Crystal, Symmetry, System, Method, Result, observed
V7Ni, I4/mmm, -, MACE-MPA-0 (machine-learned potential), C44 47.63 GPa; VRH Poisson's ratio 0.380; longitudinal sound speed in the polycrystalline material 6.331 km s⁻¹; polycrystalline transverse sound velocity 2.783 km s⁻¹; θD^el 397.4 K, -
Ga4AlBN6, P3m1, -, r²SCAN, ρ 5.347 g/cm³; mean nearest-neighbour distance 1.832 Å; a-axis lattice constant 3.085 Å; unit cell dimension c 15.10 Å; average first-shell bond length around the N site 1.886 Å, -
cubic TaZrAl4, #216, -, DFT-LDA, D(E) averaged from about 0.2 eV below to about 0.2 eV above EF 0.419 states/eV per atom, -
orthorhombic TaWCo6, #25, under biaxial strain of -1% in the (001) plane, PET-OMat-S (machine-learned potential), average volume per atom 11.7 Å^3/atom, -
TiFeRhGe, F-43m, on the lattice of MnFeRhGe, WC, D(E) averaged from about 0.2 eV below to about 0.2 eV above EF 0.549 states/eV per atom; mean magnitude of the group velocity on the Fermi surface 2.055 10⁵ m/s; spin polarization P close to the Fermi level 96.23 %; maximum atom-resolved spin moment 0.910 Bohr magnetons, -
hexagonal K2ZrF6 (potassium zirconium fluoride), #189, -, TPSSh, average volume per atom 14.2 Å^3/atom, K2ZrF6 (Cmcm): volume = 14.46 Å³/atom (diffraction)
trigonal In2B4PSb5, #156, "(0001) plane strained biaxially by +1.5%, remaining dimensions unchanged", rev-vdW-DF2, D(E) averaged from about 0.4 eV below to about 0.4 eV above EF 0.352 states/eV per atom; average of the two in-plane principal stresses (tension taken as positive) 2.395 GPa, -
orthorhombic Sn3N4 (tin(IV) nitride), #62, -, GGA-PBEsol, average volume per atom 12.7 Å^3/atom, -